Computed values

Q: What does MACE-MPA-0 (machine-learned potential) give for Pb4CdSe5 [I4/mmm]?
A: The elastic stiffness coefficient c44 is 13.14 GPa, the ν (Hill average) is 0.279, the isotropic aggregate VP is 2.975 km/s, the transverse sound velocity vt of the polycrystalline aggregate is 1.647 km/s and the elastic-constant Debye temperature TD is 177.7 K.

Q: What does WC give for YFe2Sn2 [I4/mmm]?
A: The net magnetic moment μ is 1.06 μ_B/atom.

Q: What does AK13 give for MgCu2F8 [I422]?
A: The median optical transition energy is 4.180 eV.

Task: estimate the SevenNet-0 (machine-learned potential) result for NiAgCu6 [P2/m].
Answer: lowest optical-branch frequency at the BZ center (negative for an imaginary mode) 51.05 cm-1

Q: What does DFT (r2SCAN) give for MoRu8 [I4/mmm]?
A: The bulk modulus is 325 GPa.

Task: estimate the hybrid DFT (HSE06) result for KRhSe2 [R-3m] (-1% uniaxial strain along [0001]).
Answer: theoretical smallest valence-to-conduction band gap at the same k-point 1.946 eV, total energy per atom referenced to zero strain 0.472 meV atom⁻¹ and longitudinal stress in uniaxial tension (+) or compression (−) -0.620 GPa

Q: What does PET-OMat-S (machine-learned potential) give for Zr2FeN [P63/mmc]?
A: The polycrystalline shear modulus in the Voigt-Reuss-Hill approximation is 59.90 GPa, the Hill-averaged Young's modulus is 158.4 GPa, the elastic stiffness coefficient c11 is 228.9 GPa, the elastic stiffness coefficient c12 is 100.8 GPa, the elastic stiffness coefficient c13 is 99.03 GPa and the elastic stiffness coefficient c33 is 291.2 GPa.

Q: What does B3PW91 give for open-framework Si (Si24) (+3.38% shear strain between [010] and [100])?
A: The theoretical electronic band gap is 1.49 eV.
Measurements on unstrained Si (Cmcm) find a band gap of 1.29 eV (powder, optical absorption edge).

Task: estimate the DFT (r2SCAN) result for Cu2SnTe3 [Imm2] (+1% biaxial strain in the (010) plane).
Answer: V/N 29.1 Å3/atom

Q: What does RS-DDH give for PbB2Te4 [I422]?
A: The theoretical smallest valence-to-conduction band gap at the same k-point is 1.452 eV.

Task: estimate the rVV10 result for RhMnNi2Se8 [C2/m] (at 1 GPa) (remark: not the ground state).
Answer: V/N 19.6 Å3/atom

Q: What does DFT (PBEsol) give for YCuSTe [P21/c]?
A: The heat of formation is -1.22 eV atom⁻¹.